DFT results

At the r²SCAN+D3(BJ) level, the (010) face of orthorhombic In2Mg5Sr (Immm) (film 13.0 angstroms in thickness) shows a work function of 3.5 eV.

At the PBEsol level, the (111) face of vacancy-ordered double perovskite SnCs2Br6 (film 12.5 angstroms in thickness) shows a surface energy of 0.1 J/m2.

At the HSE06 level, a neutral rhodium-site vacancy (VRh) (6-fold site) in monoclinic Au2Rh7La3 (C2/m) (36-atom supercell, referenced to the pure elements) (remark: doubtful: it includes the strain energy of another functional's geometry) shows a formation energy of 2.5 eV.

According to HSE06, a tin substitutional on aluminum (SnAl) in tetragonal AlIn2Zr3 (P4/mmm) (substitution level 1/4) (remark: doubtful: it includes the strain energy of another functional's geometry) has a substitution energy of 0.0 eV.

According to SevenNet-0 (machine-learned potential), a lanthanum substitutional on yttrium (LaY) (next to 2 Au and 4 Se) in tetragonal AuY5Se4 (I4/m) (substitution level 1/20) has a substitution energy of -0.2 eV.

At the optPBE-vdW level, rhombohedral Zn2RbBO3Br2 (R32) shows a calculated widest gap near the Fermi level of 3.736 eV and a calculated gap between filled and empty levels of 3.736 eV. As measured, it has an optical gap of 5.79 eV (UV absorption edge).

At the r2SCAN level, tetragonal Ti3ZrN4H4 (I4mm) (remark: doubtful: the cell and its end members may not have kept one structure) shows an energy of mixing from ZrNH and TiNH in the P4/nmm structure of 15.44 meV/atom.

At the r2SCAN level, the (010) surface of Ta3V2Mo3 (Immm) (11.2 Å film) shows a surface energy of 2.8 J/m2.

According to PET-OMat-S (machine-learned potential), cubic Ir6Y2B (Fm-3m) has a volume of 16 Å³/atom.

According to HSE06+D3(BJ), Sb4Te3 (R-3m) has a calculated gap between filled and empty levels of 0.090 eV.

According to LDA, a sheet of HfTeSe4 (P2/m) (2 layers) has an ionization energy of 5.9 eV.

According to PBEsol, a vanadium substitutional on molybdenum (next to 4 S and 2 Te) in a sheet of Mo2S3Te (substitution level 1/12) has a net spin moment of the cell of 0.998 μB and a largest spin moment on one atom of 0.218 μB.